DFT results

Formula & Symmetry & Case & Method & Remark & Volume [Å³ per atom] & experiment \\
\hline
cubic K₂ReCl₆ & - & uniaxial strain ε = +1.5% along [001] & GGA-PBEsol & not the ground state & 26.1 & unstrained K2ReCl6 (Fm-3m): volume 26.64 Å³/atom (diffraction) \\
Ga₇AlTe₂Se₆ & P3m1 & under an applied pressure of 6 GPa & r2SCAN+D3(BJ) & - & 22.8 & - \\
Pb₃SnSe₄ & C2/m & under an applied pressure of 1 GPa & MACE-MPA-0 (machine-learned potential) & - & 29.0 & - \\
Mg₂YAsO₆ & R3 & - & HSE06 & - & 10.8 & - \\
Mg2HgZnS4 & P3m1 & - & SCAN+rVV10 & - & 22.3 & - \\
ZnWO₄ & I4₁/a & - & r²SCAN & - & 11.2 & ZnWO4 (P2/c): volume 11.07 Å³/atom (293 K, diffraction) \\
C₂₈F₁₄O₆ & P2₁/c & - & rVV10 & - & 11.8 & - \\
Hf3Ta3Si4 & Amm2 & - & r²SCAN & - & 16.7 & - \\
ScTi3Bi2P2 & P-3m1 & P3m1 order with 2% unlike pairs & r²SCAN & - & 19.7 & - \\
AuVF₆ & R3̄ & uniaxial strain ε = +1% along [0001] & r²SCAN & - & 13.7 & - \\
CuTi₂Sb₃ & P4̄m2 & - & HSE06 & - & 19.6 & volume 22.18 Å³/atom (diffraction) \\
Ge2Cd2S3Te & Cm & - & GGA-PBEsol & - & 21.6 & - \\
C10H6N4O4 & Fmmm & at 1 GPa & PET-MAD-S 1.6+D3(BJ) (machine-learned potential) & - & 9.1 & C10H6N4O4 (Fmmm) at ambient pressure: volume 9.86 Å³/atom (293 K, diffraction) \\
Ti3PtS8 & P-3m1 & - & rev-vdW-DF2 & - & 18.9 & - \\
La₂ScAlO₆ & R3̄ & - & SevenNet-0 (machine-learned potential) & - & 12.3 & - \\
Ta₁₂RhAuSb₂ & Pmm2 & +0.8% equibiaxial strain in (001) & GGA-PBEsol & - & 17.7 & - \\
Y2Pt5Si2 & P4/mmm & - & HSE06 & - & 17.0 & - \\
MoIr₂Co & Cmcm & +1.5% equibiaxial strain in (001) & SG4 & - & 13.5 & - \\
La₃RuGa & Fmmm & - & PET-OMat-S (machine-learned potential) & - & 26.8 & - \\
K₃SeO₄F & I4/mcm & - & r²SCAN & - & 16.8 & - \\
GaAlPAs & Pmm2 & - & GGA-PBEsol & - & 21.5 & - \\
ZrTi₂S & Cmcm & - & r²SCAN & - & 16.4 & - \\
WPd₃Cu₂ & P4/mmm & - & r²SCAN & - & 13.8 & - \\
C₁₄H₁₂N₂O₄ & P1̄ & +1.6% equibiaxial strain in (001) & rVV10 & - & 9.3 & unstrained C14H12N2O4 (P-1): volume 9.71 Å³/atom (173 K, diffraction) \\